DFT results

- HfV6Ga6 (Immm, orthorhombic): r²SCAN Hf atomic magnetic moment μ(Hf) -0.04 Bohr magnetons
- TiNbPt2 (P4/mmm): r²SCAN Ti atomic magnetic moment μ(Ti) 0.61 Bohr magnetons
- TiNbFeCo (F-43m, cubic): r²SCAN Ti atomic magnetic moment μ(Ti) -0.45 Bohr magnetons, Nb atomic magnetic moment μ(Nb) -0.19 Bohr magnetons, Fe atomic magnetic moment μ(Fe) 1.57 Bohr magnetons, Co atomic magnetic moment μ(Co) 1.49 Bohr magnetons
- Li2Np2VS6 (C2/m, monoclinic): r²SCAN Np atomic magnetic moment μ(Np) 3.09 Bohr magnetons, V atomic magnetic moment μ(V) 2.18 Bohr magnetons
- UFe4Al8 (I4/mmm, tetragonal): r²SCAN U atomic magnetic moment μ(U) 2.15 Bohr magnetons [measured: ordered moment 0.47 μB (single crystal, for U, polarized neutron diffraction in a magnetic field)]
- Np2PuF11 (Ibam, orthorhombic): r²SCAN+U Np atomic magnetic moment μ(Np) 2.60 Bohr magnetons, Pu atomic magnetic moment μ(Pu) 4.44 Bohr magnetons
- ScCoCuSi2 (I-4m2, tetragonal): r²SCAN Sc atomic magnetic moment μ(Sc) 0.07 Bohr magnetons, Co atomic magnetic moment μ(Co) 1.17 Bohr magnetons, Cu atomic magnetic moment μ(Cu) 0.08 Bohr magnetons
- YbFe2Ge2 (I4/mmm): r²SCAN Yb atomic magnetic moment μ(Yb) -0.08 Bohr magnetons, Fe atomic magnetic moment μ(Fe) 2.75 Bohr magnetons, Ge atomic magnetic moment μ(Ge) -0.06 Bohr magnetons
- FrAmSe2 (R-3m, rhombohedral): r²SCAN+rVV10 Am atomic magnetic moment μ(Am) 6.02 Bohr magnetons, Se atomic magnetic moment μ(Se) -0.14 Bohr magnetons
- HgVSeS (R3m): r²SCAN+rVV10 V atomic magnetic moment μ(V) 0.86 Bohr magnetons, Se atomic magnetic moment μ(Se) -0.09 Bohr magnetons, S atomic magnetic moment μ(S) -0.04 Bohr magnetons
- Gd5Au2Sb (I4/mcm): r²SCAN Au atomic magnetic moment μ(Au) 0.06 Bohr magnetons, Sb atomic magnetic moment μ(Sb) -0.12 Bohr magnetons
- K2Sr2NpO6 (C2/m, monoclinic): r²SCAN+U Np atomic magnetic moment μ(Np) 1.07 Bohr magnetons
- CrNb3Se6 (P1, triclinic): r²SCAN Cr atomic magnetic moment μ(Cr) 3.06 Bohr magnetons
- Eu3P2S8 (R-3c): r²SCAN+rVV10 Eu atomic magnetic moment μ(Eu) 6.82 Bohr magnetons
- Rb3OsO4(OH)2 (P2_1/m, monoclinic): r²SCAN Os atomic magnetic moment μ(Os) 0.35 Bohr magnetons
- K5Ti2S6 (C2/c, monoclinic): r²SCAN+rVV10 Ti atomic magnetic moment μ(Ti) 0.36 Bohr magnetons
- YSc2Ni (Cmcm): r²SCAN Y atomic magnetic moment μ(Y) 0.14 Bohr magnetons, Sc atomic magnetic moment μ(Sc) 0.13 Bohr magnetons, Ni atomic magnetic moment μ(Ni) 0.08 Bohr magnetons
- K3MoF6 (Fm-3m): r²SCAN+U Mo atomic magnetic moment μ(Mo) 1.73 Bohr magnetons, F atomic magnetic moment μ(F) 0.03 Bohr magnetons
- LaCu3Pd4O12 (Im-3): r²SCAN+U Cu atomic magnetic moment μ(Cu) 0.64 Bohr magnetons, Pd atomic magnetic moment μ(Pd) 0.09 Bohr magnetons, O atomic magnetic moment μ(O) 0.07 Bohr magnetons
- K2NaUBr8 (P2/m, monoclinic): r²SCAN+U U atomic magnetic moment μ(U) 1.26 Bohr magnetons
- CeRhIn (P-62m, hexagonal): r²SCAN Ce atomic magnetic moment μ(Ce) 0.84 Bohr magnetons
- Ag6InF12 (R-3): r²SCAN Ag atomic magnetic moment μ(Ag) 0.32 Bohr magnetons
- Eu3TaO6 (R-3): r²SCAN Eu atomic magnetic moment μ(Eu) 6.43 Bohr magnetons
- Mg2Co (I4/mcm, tetragonal): r²SCAN Mg atomic magnetic moment μ(Mg) -0.05 Bohr magnetons, Co atomic magnetic moment μ(Co) 1.49 Bohr magnetons
- Rb2KWCl8 (P-1, triclinic): r²SCAN+U+rVV10 W atomic magnetic moment μ(W) 0.64 Bohr magnetons
- La5AuSn3 (P6_3/mcm, hexagonal): r²SCAN Sn atomic magnetic moment μ(Sn) -0.06 Bohr magnetons
- NaPb2PuBr8 (P-1): r²SCAN+U Pu atomic magnetic moment μ(Pu) 4.82 Bohr magnetons
- NiPa4O10 (P-1, triclinic): r²SCAN+U Ni atomic magnetic moment μ(Ni) 1.29 Bohr magnetons
- KPuGeO5 (C2/c, monoclinic): r²SCAN+U Pu atomic magnetic moment μ(Pu) 2.73 Bohr magnetons
- NiRh4Ga3 (R-3m, rhombohedral): r²SCAN Ni atomic magnetic moment μ(Ni) 0.97 Bohr magnetons
- BaLaIn (P4/nmm, tetragonal): r²SCAN La atomic magnetic moment μ(La) 0.13 Bohr magnetons, In atomic magnetic moment μ(In) -0.07 Bohr magnetons
- Zn2RhO4 (P4_122, tetragonal): r²SCAN Rh atomic magnetic moment μ(Rh) 0.50 Bohr magnetons